{"compound": "zinc-blende MgS", "method": "Boltzmann equation in r²SCAN", "off-diagonal fraction κOD/κL at room temperature (BTE, r2SCAN) [%]": 0.45, "max/min LTC anisotropy at room temperature (DFT-r2SCAN + BTE)": 1.00, "lattice thermal conductivity along the least conductive direction at room temperature (BTE, r2SCAN) [W/mK]": 43.36, "mean relative phonon linewidth at room temperature (BTE, r2SCAN) [%]": 0.63, "directionally averaged lattice contribution to the thermal conductivity at room temperature (DFT, r2SCAN) [W/mK]": 43.4}
{"compound": "ScBiO₃", "space_group": "R3c", "method": "Boltzmann equation in r²SCAN", "off-diagonal fraction κOD/κL at room temperature (BTE, r2SCAN) [%]": 14.92, "max/min LTC anisotropy at room temperature (DFT-r2SCAN + BTE)": 1.07, "lowest directional κL at room temperature (r2SCAN) [W/mK]": 3.30, "mean relative phonon linewidth at room temperature (BTE, r2SCAN) [%]": 4.48, "direction-averaged lattice contribution to the thermal conductivity at room temperature from Boltzmann transport theory at the r2SCAN level [W/mK]": 3.36}
{"compound": "Sc3InS6", "space_group": "R3", "method": "Boltzmann equation in r²SCAN", "off-diagonal fraction κOD/κL at room temperature (BTE, r2SCAN) [%]": 10.04, "max/min LTC anisotropy at room temperature (DFT-r2SCAN + BTE)": 1.14, "lattice thermal conductivity along the least conductive direction at room temperature (BTE, r2SCAN) [W/mK]": 2.75, "mean relative phonon linewidth at room temperature (BTE, r2SCAN) [%]": 2.32, "direction-averaged lattice contribution to the thermal conductivity at room temperature from Boltzmann transport theory at the r2SCAN level [W/mK]": 2.88}
{"compound": "Al₂Si₄O₁₂", "space_group": "P-1", "method": "Boltzmann equation in r²SCAN+rVV10", "off-diagonal fraction κOD/κL at room temperature (BTE, r2SCAN) [%]": 2.00, "max/min LTC anisotropy at room temperature (DFT-r2SCAN + BTE)": 12.58, "lattice thermal conductivity along the least conductive direction at room temperature (BTE, r2SCAN) [W/mK]": 2.45, "mean relative phonon linewidth at room temperature (BTE, r2SCAN) [%]": 1.00, "average κ_lat (r2SCAN+vdW, 300 K) [W/mK]": 19.74}
{"compound": "ordered In₀.₂Ga₀.₈N", "space_group": "P2₁", "method": "Boltzmann equation in r²SCAN", "off-diagonal fraction κOD/κL at room temperature (BTE, r2SCAN) [%]": 0.26, "max/min LTC anisotropy at room temperature (DFT-r2SCAN + BTE)": 1.26, "lattice thermal conductivity along the least conductive direction at room temperature (BTE, r2SCAN) [W/mK]": 65.29, "mean relative phonon linewidth at room temperature (BTE, r2SCAN) [%]": 0.22, "directionally averaged lattice contribution to the thermal conductivity at room temperature (DFT, r2SCAN) [W/mK]": 72.6, "experimental value": "In0.2Ga0.8N (alloy, P63mc): thermal conductivity 4.7 W/(m K) (film, doped, 125 nm, along c, 295 K, time-domain thermoreflectance)"}
{"compound": "Hf₇CeO₁₆", "space_group": "P1", "method": "Boltzmann equation in r²SCAN", "off-diagonal fraction κOD/κL at room temperature (BTE, r2SCAN) [%]": 10.89, "max/min LTC anisotropy at room temperature (DFT-r2SCAN + BTE)": 1.20, "lattice thermal conductivity along the least conductive direction at room temperature (BTE, r2SCAN) [W/mK]": 5.37, "r2SCAN average phonon linewidth-to-frequency ratio at room temperature [%]": 2.1, "direction-averaged lattice contribution to the thermal conductivity at room temperature from Boltzmann transport theory at the r2SCAN level [W/mK]": 5.90}
{"compound": "Cd5Te4S", "space_group": "R3m", "method": "Boltzmann equation in r²SCAN+rVV10", "off-diagonal fraction κOD/κL at room temperature (BTE, r2SCAN) [%]": 3.54, "max/min LTC anisotropy at room temperature (DFT-r2SCAN + BTE)": 1.11, "lattice thermal conductivity along the least conductive direction at room temperature (BTE, r2SCAN) [W/mK]": 2.91, "mean relative phonon linewidth at room temperature (BTE, r2SCAN) [%]": 3.32, "direction-averaged lattice contribution to the thermal conductivity at room temperature from Boltzmann transport theory at the r2SCAN level [W/mK]": 3.13}
{"compound": "Zn₂BaO₃", "space_group": "Immm", "method": "Boltzmann equation in r²SCAN", "off-diagonal fraction κOD/κL at room temperature (BTE, r2SCAN) [%]": 9.89, "max/min LTC anisotropy at room temperature (DFT-r2SCAN + BTE)": 1.10, "lattice thermal conductivity along the least conductive direction at room temperature (BTE, r2SCAN) [W/mK]": 3.93, "mean relative phonon linewidth at room temperature (BTE, r2SCAN) [%]": 4.79, "direction-averaged lattice contribution to the thermal conductivity at room temperature from Boltzmann transport theory at the r2SCAN level [W/mK]": 4.08, "isotropically averaged lattice contribution to the thermal conductivity for a crystallite size of 20 nm at room temperature (DFT, r2SCAN) [W/mK]": 2.3}
{"compound": "Be2Si2As3P", "space_group": "C2", "method": "Boltzmann equation in r²SCAN", "off-diagonal fraction κOD/κL at room temperature (BTE, r2SCAN) [%]": 0.00, "max/min LTC anisotropy at room temperature (DFT-r2SCAN + BTE)": 1.05, "lattice thermal conductivity along the least conductive direction at room temperature (BTE, r2SCAN) [W/mK]": 88.47, "mean relative phonon linewidth at room temperature (BTE, r2SCAN) [%]": 0.30, "direction-averaged lattice contribution to the thermal conductivity at room temperature from Boltzmann transport theory at the r2SCAN level [W/mK]": 90.72}
{"compound": "Zr₄O₅N₂", "space_group": "I4cm", "method": "Boltzmann equation in r²SCAN", "off-diagonal fraction κOD/κL at room temperature (BTE, r2SCAN) [%]": 16.42, "max/min LTC anisotropy at room temperature (DFT-r2SCAN + BTE)": 1.08, "lattice thermal conductivity along the least conductive direction at room temperature (BTE, r2SCAN) [W/mK]": 6.56, "r2SCAN average phonon linewidth-to-frequency ratio at room temperature [%]": 2.7, "directionally averaged lattice contribution to the thermal conductivity at room temperature (DFT, r2SCAN) [W/mK]": 6.73}
{"compound": "TiSi₂O₆", "space_group": "C2/c", "method": "Boltzmann equation in r²SCAN", "off-diagonal fraction κOD/κL at room temperature (BTE, r2SCAN) [%]": 4.26, "max/min LTC anisotropy at room temperature (DFT-r2SCAN + BTE)": 1.60, "lattice thermal conductivity along the least conductive direction at room temperature (BTE, r2SCAN) [W/mK]": 8.83, "mean relative phonon linewidth at room temperature (BTE, r2SCAN) [%]": 1.19, "direction-averaged lattice contribution to the thermal conductivity at room temperature from Boltzmann transport theory at the r2SCAN level [W/mK]": 10.67, "isotropically averaged lattice contribution to the thermal conductivity for a crystallite size of 20 nm at room temperature (DFT, r2SCAN) [W/mK]": 4.7}
{"compound": "SnPd₃O₈", "space_group": "P2", "method": "Boltzmann equation in r²SCAN", "off-diagonal fraction κOD/κL at room temperature (BTE, r2SCAN) [%]": 0.61, "max/min LTC anisotropy at room temperature (DFT-r2SCAN + BTE)": 1.21, "lattice thermal conductivity along the least conductive direction at room temperature (BTE, r2SCAN) [W/mK]": 24.22, "mean relative phonon linewidth at room temperature (BTE, r2SCAN) [%]": 0.70, "direction-averaged lattice contribution to the thermal conductivity at room temperature from Boltzmann transport theory at the r2SCAN level [W/mK]": 26.59}
{"compound": "GaCuTeS", "space_group": "Cc", "method": "Boltzmann equation in r²SCAN", "off-diagonal fraction κOD/κL at room temperature (BTE, r2SCAN) [%]": 0.96, "max/min LTC anisotropy at room temperature (DFT-r2SCAN + BTE)": 1.27, "lattice thermal conductivity along the least conductive direction at room temperature (BTE, r2SCAN) [W/mK]": 7.06, "mean relative phonon linewidth at room temperature (BTE, r2SCAN) [%]": 1.85, "directionally averaged lattice contribution to the thermal conductivity at room temperature (DFT, r2SCAN) [W/mK]": 8}
{"compound": "ScSbO4", "space_group": "P2/c", "method": "Boltzmann equation in r²SCAN", "off-diagonal fraction κOD/κL at room temperature (BTE, r2SCAN) [%]": 2.00, "max/min LTC anisotropy at room temperature (DFT-r2SCAN + BTE)": 1.24, "lattice thermal conductivity along the least conductive direction at room temperature (BTE, r2SCAN) [W/mK]": 14.57, "mean relative phonon linewidth at room temperature (BTE, r2SCAN) [%]": 1.00, "direction-averaged lattice contribution to the thermal conductivity at room temperature from Boltzmann transport theory at the r2SCAN level [W/mK]": 15.87}
{"compound": "Mo2SiSe2S4", "space_group": "P21/m", "method": "Boltzmann equation in r²SCAN+rVV10", "off-diagonal fraction κOD/κL at room temperature (BTE, r2SCAN) [%]": 0.85, "r2SCAN+rVV10 anisotropy ratio (max/min) of the lattice thermal conductivity at room temperature": 38.8, "lattice thermal conductivity along the least conductive direction at room temperature (BTE, r2SCAN) [W/mK]": 1.35, "r2SCAN+vdW average phonon linewidth-to-frequency ratio at room temperature [%]": 0.5, "direction-averaged lattice contribution to the thermal conductivity at room temperature from Boltzmann transport theory at the r2SCAN level [W/mK]": 31.83}
{"compound": "Pb3O4", "space_group": "P42/mbc", "method": "Boltzmann equation in r²SCAN", "off-diagonal fraction κOD/κL at room temperature (BTE, r2SCAN) [%]": 15.00, "max/min LTC anisotropy at room temperature (DFT-r2SCAN + BTE)": 1.57, "lattice thermal conductivity along the least conductive direction at room temperature (BTE, r2SCAN) [W/mK]": 1.39, "mean relative phonon linewidth at room temperature (BTE, r2SCAN) [%]": 4.30, "direction-averaged lattice contribution to the thermal conductivity at room temperature from Boltzmann transport theory at the r2SCAN level [W/mK]": 1.65}
{"compound": "AlCa₃Sb₃", "space_group": "Pnma", "method": "Boltzmann equation in r²SCAN+rVV10", "off-diagonal fraction κOD/κL at room temperature (BTE, r2SCAN) [%]": 8.48, "max/min LTC anisotropy at room temperature (DFT-r2SCAN + BTE)": 2.38, "lattice thermal conductivity along the least conductive direction at room temperature (BTE, r2SCAN) [W/mK]": 1.17, "mean relative phonon linewidth at room temperature (BTE, r2SCAN) [%]": 1.61, "direction-averaged lattice contribution to the thermal conductivity at room temperature from Boltzmann transport theory at the r2SCAN level [W/mK]": 1.91}
{"compound": "α-SnSe", "method": "Boltzmann equation in r²SCAN+rVV10", "off-diagonal fraction κOD/κL at room temperature (BTE, r2SCAN) [%]": 4.00, "lattice thermal conductivity along the least conductive direction at room temperature (BTE, r2SCAN) [W/mK]": 0.94, "mean relative phonon linewidth at room temperature (BTE, r2SCAN) [%]": 1.80, "direction-averaged lattice contribution to the thermal conductivity at room temperature from Boltzmann transport theory at the r2SCAN level [W/mK]": 1.75, "experimental value": "thermal conductivity 0.02 W/(cm K) (orthorhombic distorted rock salt, 300 K)"}
{"compound": "In₂MgSe₄", "space_group": "R-3m", "method": "Boltzmann equation in r²SCAN+rVV10", "off-diagonal fraction κOD/κL at room temperature (BTE, r2SCAN) [%]": 2.00, "r2SCAN+rVV10 anisotropy ratio (max/min) of the lattice thermal conductivity at room temperature": 6.1, "lattice thermal conductivity along the least conductive direction at room temperature (BTE, r2SCAN) [W/mK]": 1.45, "r2SCAN+vdW average phonon linewidth-to-frequency ratio at room temperature [%]": 1.7, "direction-averaged lattice contribution to the thermal conductivity at room temperature from Boltzmann transport theory at the r2SCAN level [W/mK]": 6.41}
{"compound": "TmHO", "space_group": "P-43m", "method": "Boltzmann equation in r²SCAN", "off-diagonal fraction κOD/κL at room temperature (BTE, r2SCAN) [%]": 3.18, "max/min LTC anisotropy at room temperature (DFT-r2SCAN + BTE)": 1.00, "lowest directional κL at room temperature (r2SCAN) [W/mK]": 13.5, "mean relative phonon linewidth at room temperature (BTE, r2SCAN) [%]": 1.59, "direction-averaged lattice contribution to the thermal conductivity at room temperature from Boltzmann transport theory at the r2SCAN level [W/mK]": 13.50}
{"compound": "AlSbO₄", "space_group": "I4₁md", "method": "Boltzmann equation in r²SCAN", "off-diagonal fraction κOD/κL at room temperature (BTE, r2SCAN) [%]": 1.75, "max/min LTC anisotropy at room temperature (DFT-r2SCAN + BTE)": 1.11, "lattice thermal conductivity along the least conductive direction at room temperature (BTE, r2SCAN) [W/mK]": 28.42, "mean relative phonon linewidth at room temperature (BTE, r2SCAN) [%]": 0.74, "direction-averaged lattice contribution to the thermal conductivity at room temperature from Boltzmann transport theory at the r2SCAN level [W/mK]": 29.50}
{"compound": "GaDy₃O₆", "space_group": "Cmc2₁", "method": "Boltzmann equation in r²SCAN", "off-diagonal fraction κOD/κL at room temperature (BTE, r2SCAN) [%]": 6.00, "max/min LTC anisotropy at room temperature (DFT-r2SCAN + BTE)": 1.49, "lattice thermal conductivity along the least conductive direction at room temperature (BTE, r2SCAN) [W/mK]": 4.91, "mean relative phonon linewidth at room temperature (BTE, r2SCAN) [%]": 1.80, "directionally averaged lattice contribution to the thermal conductivity at room temperature (DFT, r2SCAN) [W/mK]": 6}
{"compound": "In₂MgCu₂S₅", "space_group": "Cm", "method": "Boltzmann equation in r²SCAN", "off-diagonal fraction κOD/κL at room temperature (BTE, r2SCAN) [%]": 2.64, "max/min LTC anisotropy at room temperature (DFT-r2SCAN + BTE)": 1.22, "lattice thermal conductivity along the least conductive direction at room temperature (BTE, r2SCAN) [W/mK]": 5.11, "mean relative phonon linewidth at room temperature (BTE, r2SCAN) [%]": 2.91, "direction-averaged lattice contribution to the thermal conductivity at room temperature from Boltzmann transport theory at the r2SCAN level [W/mK]": 5.53}
{"compound": "GaP₃N₆", "space_group": "I-42d", "method": "Boltzmann equation in r²SCAN", "off-diagonal fraction κOD/κL at room temperature (BTE, r2SCAN) [%]": 1.21, "max/min LTC anisotropy at room temperature (DFT-r2SCAN + BTE)": 1.12, "lowest directional κL at room temperature (r2SCAN) [W/mK]": 34.7, "mean relative phonon linewidth at room temperature (BTE, r2SCAN) [%]": 0.45, "direction-averaged lattice contribution to the thermal conductivity at room temperature from Boltzmann transport theory at the r2SCAN level [W/mK]": 37.45}